{"formula": "hexagonal Cd1 Sn1 Zn1", "sg": "P-6m2, No. 187", "case": "external pressure of 8 GPa", "xc": "DFT (PBE)", "lattice parameter a [angstrom]": 4.843, "lattice parameter c [angstrom]": 8.853, "mass density [g/cm^3]": 8.215, "avg. NN distance rNN [angstrom]": 2.805, "mean distance between the Sn site and its first-shell neighbors [angstrom]": 2.994}
{"formula": "orthorhombic Al1 In3 N3 Sb1", "sg": "Pmm2, No. 25", "xc": "DFT (PBEsol)", "lattice parameter a [angstrom]": 3.646, "lattice parameter b [angstrom]": 7.272, "lattice parameter c [angstrom]": 5.380, "mass density [g/cm^3]": 6.230, "avg. NN distance rNN [angstrom]": 2.138, "shortest Al–neighbor distance in the first coordination shell [angstrom]": 1.935}
{"formula": "cubic Cu6 Fe1 Ge1 S8", "sg": "F-43m, No. 216", "case": "external pressure of 5 GPa", "xc": "DFT (PBEsol)", "lattice parameter a [angstrom]": 10.19, "mass density [g/cm^3]": 4.809, "avg. NN distance rNN [angstrom]": 2.191, "shortest S–neighbor distance in the first coordination shell [angstrom]": 2.139, "distance from S to its farthest first-shell neighbor [angstrom]": 2.229, "relative volume variation [%]": -4.833}
{"formula": "4H-silicon carbide", "sg": "P63mc, No. 186", "case": "+2.25% biaxial strain parallel to (0001)", "xc": "DFT (LDA)", "lattice parameter a [angstrom]": 3.135, "lattice parameter c [angstrom]": 9.993, "mass density [g/cm^3]": 3.131, "avg. NN distance rNN [angstrom]": 1.889, "shortest C–neighbor distance in the first coordination shell [angstrom]": 1.886, "distance from C to its farthest first-shell neighbor [angstrom]": 1.911, "measured": "unstrained SiC (4-layer polytype, P63mc): density 3.2 g/cm³ (ceramic, sintered, mixed 4H/6H, powder with 1.69 wt% O); unstrained SiC (4H, P63mc): a = 3.073, c = 10.05 Å"}
{"formula": "hexagonal Ge3 Hf1 Ni6 Si3", "sg": "P-6m2, No. 187", "xc": "DFT (PBEsol)", "lattice parameter a [angstrom]": 4.966, "lattice parameter c [angstrom]": 7.658, "mass density [g/cm^3]": 8.454, "avg. NN distance rNN [angstrom]": 2.402, "shortest Si–neighbor distance in the first coordination shell [angstrom]": 2.365, "distance from Si to its farthest first-shell neighbor [angstrom]": 2.618}
{"formula": "W4Se7Te", "sg": "P3m1", "case": "-1.5% biaxial strain in the (0001) plane", "xc": "PBE+D3(BJ)", "lattice parameter a [angstrom]": 3.257, "lattice parameter c [angstrom]": 25.98, "mass density [g/cm^3]": 9.850, "avg. NN distance rNN [angstrom]": 2.545, "shortest Se–neighbor distance in the first coordination shell [angstrom]": 2.524, "distance from Se to its farthest first-shell neighbor [angstrom]": 2.532}
{"formula": "wurtzite MgSe", "sg": "P63mc", "case": "+4.5% biaxial strain in the (11-20) plane", "xc": "DFT (PBEsol)", "lattice parameter a [angstrom]": 4.322, "lattice parameter c [angstrom]": 7.086, "mass density [g/cm^3]": 3.131, "avg. NN distance rNN [angstrom]": 2.597, "shortest Se–neighbor distance in the first coordination shell [angstrom]": 2.597, "distance from Se to its farthest first-shell neighbor [angstrom]": 2.636, "measured": "unstrained MgSe (hexagonal, P63mc): a = 4.145, c = 6.723 Å; unstrained MgSe (rock salt, Fm-3m): density 4.2 g/cm³"}
{"formula": "orthorhombic tungsten(VI) oxide", "sg": "Pbcm, No. 57", "xc": "DFT (PBEsol)", "lattice parameter a [angstrom]": 3.891, "lattice parameter b [angstrom]": 7.664, "lattice parameter c [angstrom]": 7.468, "mass density [g/cm^3]": 6.915, "measured": "WO3 (monoclinic, P21/c): density 7.2 g/cm³"}
{"formula": "Mn2SeTe", "sg": "P2/m", "case": "-3% uniaxial strain along [001]", "xc": "DFT (r2SCAN)", "lattice parameter a [angstrom]": 4.024, "lattice parameter b [angstrom]": 4.021, "lattice parameter c [angstrom]": 5.465, "mass density [g/cm^3]": 5.942, "avg. NN distance rNN [angstrom]": 2.733, "shortest Se–neighbor distance in the first coordination shell [angstrom]": 2.733}
{"formula": "rhombohedral In5 Sn1", "sg": "R32, No. 155", "case": "+1% biaxial strain parallel to (0001)", "xc": "DFT (PBEsol)", "lattice parameter a [angstrom]": 5.861, "lattice parameter c [angstrom]": 15.78, "mass density [g/cm^3]": 7.351, "avg. NN distance rNN [angstrom]": 3.261, "shortest In–neighbor distance in the first coordination shell [angstrom]": 3.257, "distance from In to its farthest first-shell neighbor [angstrom]": 3.393}
{"formula": "monoclinic F5 Sr1 V1", "sg": "C2/c, No. 15", "xc": "PBE+U", "lattice parameter a [angstrom]": 9.505, "lattice parameter b [angstrom]": 6.813, "lattice parameter c [angstrom]": 8.023, "β angle of the conventional unit cell [degrees]": 114.9}
{"formula": "diopside (calcium magnesium metasilicate)", "sg": "C2/c, No. 15", "case": "+2% biaxial strain parallel to (001)", "xc": "DFT (LDA)", "lattice parameter a [angstrom]": 9.868, "lattice parameter b [angstrom]": 8.945, "lattice parameter c [angstrom]": 5.195, "mass density [g/cm^3]": 3.274, "avg. NN distance rNN [angstrom]": 1.730, "shortest Ca–neighbor distance in the first coordination shell [angstrom]": 2.309, "measured": "CaMgSi2O6 (C2/c): a = 9.752, b = 8.926, c = 5.248 Å (powder XRD, on the paper's own axes); unstrained CaMgSi2O6 (diopside, C2/c): density 3.3 g/cm³ (specific gravity)"}
{"formula": "monoclinic Ga1 In1 O3", "sg": "Cm, No. 8", "case": "+1.5% biaxial strain parallel to (100)", "xc": "DFT (PBE)", "lattice parameter a [angstrom]": 12.27, "lattice parameter b [angstrom]": 3.274, "lattice parameter c [angstrom]": 6.544, "mass density [g/cm^3]": 6.126, "avg. NN distance rNN [angstrom]": 1.983, "shortest Ga–neighbor distance in the first coordination shell [angstrom]": 1.904}
{"formula": "hexagonal ordered Ta0.25Nb0.75C", "sg": "P-6m2, No. 187", "case": "+1.6% biaxial strain parallel to (0001)", "xc": "DFT (PBE)", "lattice parameter a [angstrom]": 3.765, "lattice parameter c [angstrom]": 8.828, "mass density [g/cm^3]": 7.777, "avg. NN distance rNN [angstrom]": 2.174, "shortest Ta–neighbor distance in the first coordination shell [angstrom]": 2.174, "distance from Ta to its farthest first-shell neighbor [angstrom]": 2.199}
{"formula": "trigonal ordered MoS0.5Se1.5", "sg": "P3m1, No. 156", "xc": "PBE+D3(BJ)", "lattice parameter a [angstrom]": 3.242, "lattice parameter c [angstrom]": 12.54, "mass density [g/cm^3]": 6.702, "avg. NN distance rNN [angstrom]": 2.485, "shortest S–neighbor distance in the first coordination shell [angstrom]": 2.412, "distance from S to its farthest first-shell neighbor [angstrom]": 2.412}
{"formula": "orthorhombic K1 O6 Sn2 Y1", "sg": "Amm2, No. 38", "case": "external pressure of 5 GPa", "xc": "DFT (r2SCAN)", "lattice parameter a [angstrom]": 8.027, "lattice parameter b [angstrom]": 5.618, "lattice parameter c [angstrom]": 5.693, "mass density [g/cm^3]": 5.969, "avg. NN distance rNN [angstrom]": 2.117, "shortest Y–neighbor distance in the first coordination shell [angstrom]": 2.341}
{"formula": "monoclinic Ni1 Pt1 Si4 Ti2", "sg": "Pm, No. 6", "case": "+0.8% biaxial strain parallel to (001)", "xc": "DFT (PBE)", "lattice parameter a [angstrom]": 5.460, "lattice parameter b [angstrom]": 3.695, "lattice parameter c [angstrom]": 5.964, "mass density [g/cm^3]": 6.374, "avg. NN distance rNN [angstrom]": 2.417, "shortest Si–neighbor distance in the first coordination shell [angstrom]": 2.303}
{"formula": "rhombohedral ordered Ga0.2Al0.8N", "sg": "R3m, No. 160", "xc": "DFT (PBE)", "lattice parameter a [angstrom]": 3.136, "lattice parameter c [angstrom]": 38.41, "mass density [g/cm^3]": 3.773, "avg. NN distance rNN [angstrom]": 1.910}
{"formula": "monoclinic As1 Ni2 O10 P2", "sg": "P21/m, No. 11", "xc": "PBE+U", "lattice parameter a [angstrom]": 4.749, "lattice parameter b [angstrom]": 8.448, "lattice parameter c [angstrom]": 9.177, "β angle of the conventional unit cell [degrees]": 97.80}
{"formula": "tetragonal Ba2 Hf1 O6 Ru1", "sg": "P4/mmm, No. 123", "case": "+1.6% biaxial strain parallel to (001)", "xc": "DFT (r2SCAN)", "remark": "not the ground state", "lattice parameter a [angstrom]": 4.159, "lattice parameter c [angstrom]": 8.092, "mass density [g/cm^3]": 7.712, "avg. NN distance rNN [angstrom]": 2.202, "shortest Ba–neighbor distance in the first coordination shell [angstrom]": 2.851, "distance from Ba to its farthest first-shell neighbor [angstrom]": 2.953}
{"formula": "orthorhombic C1 N2 Nb2 Ta1", "sg": "Immm, No. 71", "case": "+3% biaxial strain parallel to (001)", "xc": "DFT (PBEsol)", "lattice parameter a [angstrom]": 3.212, "lattice parameter b [angstrom]": 4.530, "lattice parameter c [angstrom]": 9.143, "mass density [g/cm^3]": 10.16, "avg. NN distance rNN [angstrom]": 2.187, "shortest Ta–neighbor distance in the first coordination shell [angstrom]": 2.192}
{"formula": "monoclinic Ge2 Sb4 Se1 Te7", "sg": "Cm, No. 8", "xc": "r²SCAN+rVV10", "lattice parameter a [angstrom]": 27.92, "lattice parameter b [angstrom]": 4.214, "lattice parameter c [angstrom]": 7.289, "mass density [g/cm^3]": 6.237, "avg. NN distance rNN [angstrom]": 2.943, "β angle of the conventional unit cell [degrees]": 94.94}
{"formula": "tetragonal cesium sodium indium chloride", "sg": "P4/mmm, No. 123", "case": "external pressure of 8 GPa", "xc": "DFT (r2SCAN)", "lattice parameter a [angstrom]": 6.958, "lattice parameter c [angstrom]": 5.009, "mass density [g/cm^3]": 4.220, "avg. NN distance rNN [angstrom]": 2.651, "average In-site bond length (6 nearest neighbors) [angstrom]": 2.440}
{"formula": "GaAl3As4", "sg": "P-3m1", "xc": "DFT (PBEsol)", "lattice parameter a [angstrom]": 3.746, "lattice parameter c [angstrom]": 12.09, "mass density [g/cm^3]": 5.088, "avg. NN distance rNN [angstrom]": 2.628, "shortest As–neighbor distance in the first coordination shell [angstrom]": 2.617, "distance from As to its farthest first-shell neighbor [angstrom]": 2.679}
{"formula": "rhombohedral Au4 Bi1 In1", "sg": "R3, No. 146", "xc": "DFT (PBEsol)", "lattice parameter a [angstrom]": 5.549, "lattice parameter c [angstrom]": 13.59, "mass density [g/cm^3]": 15.29, "avg. NN distance rNN [angstrom]": 2.859}
{"formula": "orthorhombic Ge4 Ta1 V1", "sg": "Pmc21, No. 26", "case": "under uniaxial strain of +1% in the [001] direction", "xc": "DFT (r2SCAN)", "lattice parameter a [angstrom]": 3.436, "lattice parameter b [angstrom]": 8.720, "lattice parameter c [angstrom]": 6.446, "mass density [g/cm^3]": 8.983, "avg. NN distance rNN [angstrom]": 2.593, "shortest Ta–neighbor distance in the first coordination shell [angstrom]": 2.673}
{"formula": "monoclinic C1 Hf2 N1 Ti2", "sg": "Pm, No. 6", "xc": "DFT (PBE)", "lattice parameter a [angstrom]": 5.192, "lattice parameter b [angstrom]": 3.208, "lattice parameter c [angstrom]": 5.197, "mass density [g/cm^3]": 9.182, "avg. NN distance rNN [angstrom]": 2.162, "β angle of the conventional unit cell [degrees]": 90.02}
{"formula": "YMoSe3", "sg": "P3m1", "case": "+0.75% uniaxial strain along [11-20]", "xc": "PBE+D3(BJ)", "lattice parameter a [angstrom]": 3.944, "lattice parameter c [angstrom]": 9.511, "mass density [g/cm^3]": 5.438, "avg. NN distance rNN [angstrom]": 2.555, "shortest Y–neighbor distance in the first coordination shell [angstrom]": 2.734, "distance from Y to its farthest first-shell neighbor [angstrom]": 2.899}
{"formula": "monoclinic ordered Sn0.5Ge0.5Te", "sg": "Cm, No. 8", "case": "+0.75% biaxial strain parallel to (001)", "xc": "DFT (PBEsol)", "lattice parameter a [angstrom]": 7.557, "lattice parameter b [angstrom]": 4.325, "lattice parameter c [angstrom]": 7.435, "mass density [g/cm^3]": 6.481, "avg. NN distance rNN [angstrom]": 2.904, "shortest Te–neighbor distance in the first coordination shell [angstrom]": 2.847}
{"formula": "hexagonal As1 I1 W1", "sg": "P-6m2, No. 187", "case": "external pressure of 3 GPa", "xc": "PBE+D3(BJ)", "lattice parameter a [angstrom]": 3.315, "lattice parameter c [angstrom]": 12.58, "mass density [g/cm^3]": 10.69, "avg. NN distance rNN [angstrom]": 2.660, "shortest W–neighbor distance in the first coordination shell [angstrom]": 2.541, "distance from W to its farthest first-shell neighbor [angstrom]": 2.780}
{"formula": "monoclinic Ge1 Si3 Ti2 V2", "sg": "Pm, No. 6", "case": "under uniaxial strain of -1% in the [010] direction", "xc": "DFT (r2SCAN)", "lattice parameter a [angstrom]": 4.913, "lattice parameter b [angstrom]": 3.604, "lattice parameter c [angstrom]": 6.393, "mass density [g/cm^3]": 5.201, "avg. NN distance rNN [angstrom]": 2.452, "shortest Si–neighbor distance in the first coordination shell [angstrom]": 2.350}
{"formula": "trigonal Ca1 Cr1 F6 In1", "sg": "P321, No. 150", "xc": "PBE+U", "lattice parameter a [angstrom]": 9.856, "lattice parameter c [angstrom]": 5.333}